Calculated properties

Hg7Se5Te2 (R3m) | DFT (r2SCAN) (remark: without LO-TO splitting) | highest zone-center phonon: 171 cm-1
ordered Rb$_{2}$S$_{0.5}$Se$_{0.5}$ (R-3m, rhombohedral) | RS-DDH | theoretical smallest direct gap: 3.892 eV
BiKMg (P4/nmm, tetragonal), at 8 GPa | DFT-PBEsol | lowest optical phonon at the zone centre (negative if imaginary): 59.44 cm⁻¹
As$_{2}$In$_{4}$NP (Cm, monoclinic), +3% uniaxial strain along [001], other dimensions held | DFT (r2SCAN) | mean distance to the nearest neighbour: 2.413 Å | shortest distance from As to its first shell of neighbours: 2.580 Å | longest distance from As to its first shell of neighbours: 2.751 Å
ZrSiO4 (I41/amd), +1.5% biaxial strain in the (110) plane | LC-ωPBE | theoretical band gap: 12.16 eV [expt.: unstrained ZrSiO4 (body-centred tetragonal, I41/amd): band gap = 6.5 eV (approximate)]
Al$_{4}$CdPdY$_{2}$ (Amm2, orthorhombic) | DFT-PBEsol | elastic Debye temperature: 388.5 K
ordered In$_{0.5}$Ga$_{0.5}$As$_{0.25}$Sb$_{0.75}$ (Pmm2, orthorhombic) | SevenNet-0 (machine-learned potential) | lowest optical phonon at the zone centre (negative if imaginary): 40.22 cm⁻¹
Hg$_{4}$PbSe$_{2}$Te$_{3}$ (R3m, rhombohedral) | DFT-PBEsol | formation energy: -0.14 eV/atom
SiTi$_{5}$ (R32, rhombohedral) | PET-OMat-S (machine-learned potential) (remark: without LO-TO splitting) | highest zone-center phonon: 381 cm-1
cubic mercuric telluride (F-43m, cubic), -2.4% biaxial strain in the (001) plane | CAM-B3LYP | volume: 34.6 Å³/atom [expt.: unstrained HgTe (F-43m): volume = 33.70 Å³/atom (diffraction)]
GaLaSe$_{2}$ (Pmn2$_{1}$, orthorhombic) | AM05 | volume: 24.0 Å³/atom
ordered BiTe$_{1.5}$S$_{0.5}$ (P1, triclinic) | DFT-PBEsol | volume: 32.5 Å³/atom
Li2B2ZrO6 (R-3m) | DFT-PBEsol | volume: 11.1 Å³/atom
Lu$_{2}$Sn$_{2}$O$_{7}$ (lutetium stannate) (C2/m, monoclinic) | SCAN+rVV10 | formation energy: -2.70 eV/atom
CoNi$_{2}$RuSi$_{8}$ (P4/mmm, tetragonal) | DFT (r2SCAN) | lattice constant a: 5.452 Å | lattice constant c: 5.366 Å | density: 5.228 g/cm³ | mean distance to the nearest neighbour: 2.323 Å
HfTiNbAu (P4mm) | HSEsol | density of states within about 0.2 eV of the Fermi level: 0.740 states/eV per atom | mean Fermi velocity: 4.824 10⁵ m/s
Al$_{4}$CuMo (I4/mmm, tetragonal) | DFT-PBEsol | resistivity at 300 K: 10.7 μΩ cm
AuCNb$_{2}$ (R-3m, rhombohedral), +1.5% biaxial strain in the (10-10) plane | DFT (r2SCAN) | lattice constant a: 3.148 Å | lattice constant c: 21.10 Å | density: 10.72 g/cm³ | mean distance to the nearest neighbour: 2.365 Å | shortest distance from Nb to its first shell of neighbours: 2.167 Å | longest distance from Nb to its first shell of neighbours: 2.191 Å
Zn$_{2}$TiO$_{4}$ (dizinc titanate) (Imma, orthorhombic) | SevenNet-l3i5+D3(BJ) (machine-learned potential) | formation energy: -2.12 eV/atom [expt.: Zn2TiO4 (Fd-3m): formation enthalpy = -1650 kJ/mol (298 K)]
Zr2SSe2Te (Cm) | rVV10 | volume: 27.1 Å³/atom
Cs$_{2}$Pd$_{2}$PtSe$_{4}$ (Fmmm, orthorhombic), +1.5% biaxial strain in the (010) plane, other dimensions held | DFT-PBEsol | energy relative to the unstrained cell: 1.663 meV/atom | mean in-plane stress, positive in tension: 0.606 GPa
ordered Cd$_{0.75}$Zn$_{0.25}$Se (R3m, rhombohedral) | hybrid DFT (HSE06) | theoretical smallest direct gap: 1.583 eV
Au$_{3}$NbV$_{2}$ (P4/mmm, tetragonal), on the lattice of NbV2Rh3 | DFT (r2SCAN) | density of states within about 0.2 eV of the Fermi level: 0.826 states/eV per atom | Drude plasma energy (mean over directions): 5.840 eV | Drude plasma energy (in the basal plane): 6.432 eV | Drude plasma energy (along c): 4.424 eV | resistivity times mean free path, ρλ (mean over directions): 7.809 10⁻¹⁶ Ω m² | resistivity times mean free path, ρλ (in the basal plane): 6.228 10⁻¹⁶ Ω m²
BaCuAlSi2 (I-4m2) | HISS | theoretical band gap: 0.00 eV
ordered AlP$_{0.25}$As$_{0.75}$ (Pmm2, orthorhombic), -3% uniaxial strain along [001] | DFT (r2SCAN) | energy relative to the unstrained cell: 5.091 meV/atom | uniaxial stress, positive in tension: -2.348 GPa
N$_{2}$VY (R-3m, rhombohedral) | BLYP | density of states within about 0.2 eV of the Fermi level: 0.584 states/eV per atom | mean Fermi velocity: 2.518 10⁵ m/s
GeBi2Se4 (R-3m) | rVV10 | hole mass (harmonic mean over directions): 0.163 m_e | shear modulus (Hill average): 24.43 GPa | Young's modulus (Hill average): 60.99 GPa | elastic constant C11: 86.41 GPa | elastic constant C12: 23.69 GPa
AlKTe$_{2}$ (I-42d, tetragonal) | DFT-PBEsol | volume: 35.1 Å³/atom
Ag$_{2}$CuSr (R3m, rhombohedral) | MACE-MPA-0 (machine-learned potential) | bulk modulus: 39 GPa
LaBiO4 (I41/a), on the lattice of LaSbO4 | DFT (r2SCAN) | mean distance to the nearest neighbour: 2.079 Å | mean distance from the Bi site to its 4 nearest neighbours: 2.008 Å
S$_{4}$Se$_{2}$TeZn$_{7}$ (Cm, monoclinic) | r2SCAN+SOC | theoretical smallest direct gap: 1.391 eV
Sr$_{2}$GeO$_{4}$ (strontium orthogermanate) (Ama2, orthorhombic) | hybrid DFT (HSE06) | theoretical band gap: 4.98 eV